As measured, SnCa2O4 (Pbam) has a volume of 13.02 Å³/atom (diffraction). r²SCAN gives SnCa2O4 in P42/ncm a volume per atom of 14 Å^3/atom.
r2SCAN+rVV10 gives C4H4ClCuN2S in P-1 a 11 component of the elastic stiffness tensor in Voigt notation of 19.4 GPa, a 12 component of the elastic stiffness tensor in Voigt notation of 15.4 GPa, a 13 component of the elastic stiffness tensor in Voigt notation of 14.7 GPa, a 22 component of the elastic stiffness tensor in Voigt notation of 38.5 GPa, a 23 component of the elastic stiffness tensor in Voigt notation of 22.8 GPa and a 33 component of the elastic stiffness tensor in Voigt notation of 45.1 GPa.
r²SCAN predicts that SnPd2BaP in P4/nmm has a reflectance dip wavelength of 460 nm and a reflectivity at the bottom of the spectral dip of 19 %.
r2SCAN+rVV10 predicts that C6H6CdN8O4 in C2/c has a bulk elastic modulus of 24 GPa.